DFT (PBEsol) run on Bi2O3 (P-421c) finished: atomic volume = 16.8 Å³ per atom [experiment: volume = 16.88 Å³/atom (diffraction)]
DFT (PBEsol) run on D019 Ti3Ga finished: formation energy from the elements = -0.36 eV/atom
GFN1-xTB (tight binding) run on ordered AlP0.5As0.5 (Pmn21, No. 31) finished: atomic volume = 21.5 Å³ per atom
GLLB-SC run on defect chalcopyrite HgGa2Se4 (I-4) finished: calculated direct band gap = 1.843 eV [experiment: smallest direct gap = 1.95 eV (thiogallate, 300 K, optical)]
DFT (PBEsol) run on TiCuAl2 (Imm2), +3% uniaxial strain along [010] finished: average DOS within approximately ±0.2 eV of the Fermi level = 0.839 states/eV per atom, average electron speed at the Fermi level = 3.513 10⁵ m/s, total energy per atom referenced to zero strain = 7.772 meV/atom, uniaxial stress (tension positive) = 5.565 GPa
DFT-LDA run on MnFe2 (P-3m1), -1.5% biaxial strain in the (0001) plane finished: average DOS within approximately ±0.2 eV of the Fermi level = 1.498 states/eV per atom, average electron speed at the Fermi level = 2.481 10⁵ m/s, spin polarization near the Fermi level = 42.94 %, largest atomic spin magnetic moment = 1.919 Bohr magnetons
PET-OMat-S (machine-learned potential) run on ScTaO4 (I-4m2), +1.5% uniaxial strain along [100] finished: atomic volume = 13.6 Å³ per atom
DFT (PBE) run on Sn3GeSi2N8 (Pm), -1.5% biaxial strain in the (001) plane finished: d_max from Sn to its first coordination shell = 2.108 angstrom, lattice strain perpendicular to the (001) planes = 1.130 %
MACE-MPA-0 (machine-learned potential) run on PbSbAsO6 (P-31c, No. 163), (0001) in-plane biaxial strain of -1.2% finished: atomic volume = 14.1 Å³ per atom
r2SCAN+D3(BJ) run on CdZnCl4, sheet, on the lattice of MgZnCl4 finished: conduction band minimum below the vacuum level = 2.95 eV
PBE0@PBE run on BiSbTe3, nanosheet, in-plane strain: +0.8%, biaxial finished: calculated direct band gap = 1.938 eV
HSE06@PBE run on In3Al2GaN6 (P31m) finished: calculated direct band gap = 1.862 eV
PBE+D3(BJ) run on ordered AlSe0.5S0.5 (P-6m2, No. 187) finished: lowest optical phonon frequency at Γ (imaginary shown as negative) = 25.34 1/cm, mean clamped-ion dielectric constant = 6.418
DFT (PBEsol) run on PtNi3Ga4 (R3, No. 146), (0001) in-plane biaxial strain of +1.5% finished: average DOS within approximately ±0.2 eV of the Fermi level = 0.337 states/eV per atom
HSE06@PBE run on 4H-SiC finished: calculated direct band gap = 4.422 eV [experiment: SiC (cubic, F-43m): smallest direct gap = 6.0 eV (300 K)]
DFT (PBEsol) run on K3TiF7 (P4/mbm, No. 127) finished: Voigt–Reuss–Hill shear modulus = 11.68 GPa, Young's modulus (Voigt–Reuss–Hill average) = 31.40 GPa, elastic stiffness constant C11 = 37.68 GPa, elastic stiffness constant C12 = 34.83 GPa, elastic stiffness constant C13 = 23.74 GPa
DFT (PBEsol) run on Ba2TiRuO6 (Fm-3m), started as I4/m finished: density of states at the Fermi energy = 0.231 states/eV per atom
DFT (PBE) run on KGdCr2O6 (P4/mmm), -1.5% biaxial strain in the (001) plane finished: lattice constant a = 3.808 angstrom, lattice parameter c = 7.548 angstrom, volumetric mass density = 6.014 g/cm^3, mean nearest-neighbor separation = 2.037 angstrom, shortest Cr–neighbor distance in the first coordination shell = 1.839 angstrom, d_max from Cr to its first coordination shell = 1.935 angstrom
rSCAN run on TaCrAlC (P-3m1, No. 164), P = 20 GPa finished: average DOS within approximately ±0.2 eV of the Fermi level = 0.338 states/eV per atom
DFT (PBE) run on Cu2FeSnS4 (Fmm2, No. 42) finished: d_max from Fe to its first coordination shell = 2.291 angstrom
DFT (PBE) run on WMo2CrN4 (P-3m1, No. 164) finished: lattice constant a = 2.838 angstrom, lattice parameter c = 11.13 angstrom, volumetric mass density = 10.34 g/cm^3, mean nearest-neighbor separation = 2.134 angstrom
HSE06 hybrid DFT run on ScGa2AlO6 (Cm, No. 8), P = 2.5 GPa finished: calculated direct band gap = 4.650 eV
DFT (PBE) run on AgCrTe2 (R3m) finished: lattice constant a = 4.110 angstrom, lattice parameter c = 21.73 angstrom, volumetric mass density = 6.503 g/cm^3, mean nearest-neighbor separation = 2.744 angstrom, shortest Ag–neighbor distance in the first coordination shell = 2.715 angstrom, d_max from Ag to its first coordination shell = 3.140 angstrom
PET-OMAD-S (machine-learned potential) run on Zn2SSe (R3m) finished: total energy with respect to the P3m1 structure = -1.38 meV/atom
PBE+D4 run on Ba4As3 (I-43d, No. 220) finished: calculated E_g = 0.00 eV
DFT (PBEsol) run on SnCSi2O8 (Immm, No. 71) finished: formation energy from the elements = -1.56 eV/atom
PET-MAD-S 1.6 (machine-learned potential) run on ordered Cd0.2Zn0.8S0.6Se0.4 (R3m, No. 160) finished: lowest optical phonon frequency at Γ (imaginary shown as negative) = 34.18 1/cm
DFT (PBE) run on pre-perovskite PbTiO3, +3% biaxial (001) strain at constant perpendicular cell length finished: calculated E_g = 2.29 eV
r2SCAN meta-GGA run on BN (P-6m2, No. 187), (0001) in-plane biaxial strain of +3% (remark: doubtful) finished: directionally averaged hole effective mass (harmonic mean) = 0.998 m0
MACE-MPA-0 (machine-learned potential) run on SnZnTe2 (R-3m, No. 166), P = 1 GPa finished: atomic volume = 27.4 Å³ per atom
DFT (PBEsol) run on zinc-blende HgS finished: Voigt–Reuss–Hill shear modulus = 15.89 GPa, Young's modulus (Voigt–Reuss–Hill average) = 43.81 GPa, ΔE relative to P63mc (form 1) = -2.03 meV/atom, Poisson's ratio (Hill) = 0.379, isotropic aggregate V_P = 3.279 km/s, S-wave velocity of the polycrystalline material = 1.449 km/s [experiment: HgS (cinnabar, P3121): longitudinal speed of sound = 2.4 km/s, transverse speed of sound = 1.27 km/s]
PET-OMat-S (machine-learned potential) run on SnSi2 (Cm, No. 8) finished: atomic volume = 24.9 Å³ per atom